DFT results

When pyrite-type platinum dibismuthide in Pa-3 is calculated with SevenNet-l3i5 (machine-learned potential), the average volume per atom is 26.5 Å³/atom. In experiments on it, the volume is 25.08 Å³/atom (diffraction).
We ran optB88-vdW on Ti2CS2 in I4/mmm and found that its average volume per atom is 17.7 Å³/atom.